Simulation summary

compound; symmetry; system; method; remark; result; experiment
SmMoO4Cl; C2/m; (001) surface; HSE06, as a correction to r2SCAN+rVV10; 4f levels left out; "ionization energy (HSE06) 8.80 eV; HSE06 electron affinity 4.89 eV"; -
Nd5AgTe4; Immm; -; r2SCAN; 4f moments left out; net magnetic moment μ 0.0 μ_B/atom; -
Zr7O8N4; P1, no. 1; -; r2SCAN; -; heat of formation -3.0 eV per atom; -
Ge2Te2Se; Fdd2, no. 43; -; r2SCAN+rVV10; -; flatness of the Wulff polyhedron 1.321; -
ZnBaOS; P63mc, no. 186; -; r2SCAN; -; bulk elastic modulus 61 GPa; -
Cr11MoSi24; F222, no. 22; -; r2SCANh; -; "crystallographic density Dx 5.34 g/cm^3; energy above the convex hull of competing phases 42 meV atom⁻¹"; -
Ta3RhS6; P6322, no. 182; -; r2SCAN+rVV10; -; computed energy gap 0.0 eV; -
In2NiCa; Cmcm, no. 63; -; PBEsol; -; "crystallographic density Dx 6.58 g/cm^3; energy above the convex hull of competing phases -26 meV atom⁻¹; DOS at the Fermi level 0.48 per eV per atom"; -
Y2In; Pnma; (012) surface; r2SCAN; -; surface energy γ 1.1 J m-2; -
Bi2TaLu6; P-62m, no. 189; -; r2SCAN; -; bulk elastic modulus 62 GPa; -
Cd5Se4S; I-4; -; r2SCAN; -; heat of formation -0.8 eV per atom; -
CoPb15S48; Cm, no. 8; -; r2SCAN+rVV10; -; "shear modulus of elasticity 10 GPa; Young's modulus 26 GPa"; -
α-TiO; C2/m, no. 12; -; r2SCAN; -; "Wulff shape elongation 1.03; flatness of the Wulff polyhedron 1.01; largest {hkl} Wulff area fraction 26.3 %; average surface energy of the equilibrium crystal shape 1.46 J m-2; formation energy ΔEf for a 5 nm crystallite -2.613 eV per atom"; -
AlZnAsS; Pmn21, no. 31; -; the study of doping limits (r2SCAN, against HSE06's band edges); -; "p-type dopability limit above the valence band edge 0.31 eV; upper limit of the Fermi level under n-type doping, measured down from the CBM 0.80 eV; doping limit (lesser of n-type and p-type) 0.31 eV"; -
Pb2SnO4; P42/mbc; -; HSE06; -; computed energy gap 3.2 eV; -
MnFeCo2; P4/mmm; -; OFR2; -; "crystallographic density Dx 8.43 g/cm^3; DOS at the Fermi level 0.35 per eV per atom"; -
TaGe32Si31; P-43m; -; r2SCAN; the magnetic order is undecided; net magnetic moment μ 0.0 μ_B/atom; -
orthorhombic SiS2(110); Ibam, no. 72; -; the study of adsorption in HSE06+D4 (starting from r2SCAN+rVV10's structures); -; CO adsorption energy (HSE06+D4) -0.17 eV; -
Ti8ON7; Fm-3m, no. 225; -; r2SCAN; -; heat of formation -2.0 eV per atom; -
NaSbP2S6; P21, no. 4; -; r2SCAN+rVV10; -; bulk elastic modulus 22 GPa; -
La2NiOsO6; R-3; -; a learned potential, on slabs that it relaxed and DFT didn't; -; "mean surface energy γ of the equilibrium morphology (slabs relaxed by ML force field, not by DFT) 1.512 J m-2; fractional contribution of the dominant facet family to the Wulff surface area, using MLFF-relaxed rather than DFT-relaxed slabs 28 %; Wulff shape flatness (MLIP-relaxed slabs, no DFT relaxation) 1.06; Wulff shape elongation (MLIP-relaxed slabs, no DFT relaxation) 1; sphericity of the equilibrium crystal shape from slabs relaxed with a machine-learning potential rather than DFT 0.96"; -
V; C2/m; no spin; r2SCAN; -; heat of formation 1.0 eV per atom; -
Na2GeTeO6; P-31c; (0001) surface; G0W0 from r2SCAN, with the vacuum from r2SCAN; -; "G0W0 electron affinity 0.80 eV; ionisation energy of the most stable surface (G₀W₀) 6.77 eV"; -
Cu2AgGeTe4; I-42m, no. 121; -; r2SCAN+rVV10; -; bulk elastic modulus 57 GPa; -
TiNaKO3; C2/c, no. 15; -; HSE06; -; net magnetic moment μ 0.0 μ_B/atom; -
IrZrSi(101); Pnma, no. 62; -; the study of adsorption in BEEF-vdW (on RPBE's structures); -; BEEF-vdW error estimate for E_ads(H) 0.06 eV; -
NaAg4F5; I4/m; -; r2SCAN; -; electronic dielectric permittivity εel (r2SCAN meta-GGA) 4.29; -
NiAs-type BiPt; -; -; r2SCAN; -; "crystallographic density Dx 14.57 g/cm^3; energy above the convex hull of competing phases -55 meV atom⁻¹; E_coh 4.24 eV per atom; DOS at the Fermi level 0.44 per eV per atom"; -
ZrCuCsS3; Cmcm, no. 63; -; r2SCAN+rVV10; -; "shear modulus of elasticity 31 GPa; Young's modulus 77 GPa"; -
CoNi12Ge3; P4/mmm; -; r2SCAN; -; "vF (rms) 1.82 10⁵ m/s; ωp,a 2.49 eV; ωp,b 2.49 eV; ωp,c 1.64 eV"; -
B2 RhFe; Pm-3m, no. 221; -; r2SCAN; -; "shear modulus of elasticity 86 GPa; Young's modulus 229 GPa"; Young's modulus 170 GPa (measured Young's modulus)
Bi2ZnBa; I4/mmm, no. 139; -; r2SCAN+rVV10; -; "crystallographic density Dx 8.15 g/cm^3; energy above the convex hull of competing phases 1 meV atom⁻¹; E_coh 2.87 eV per atom; DOS at the Fermi level 0.14 per eV per atom"; density 7.98 g/cm³ (SrZnBi2 type, single crystal, X-ray density, X-ray diffraction)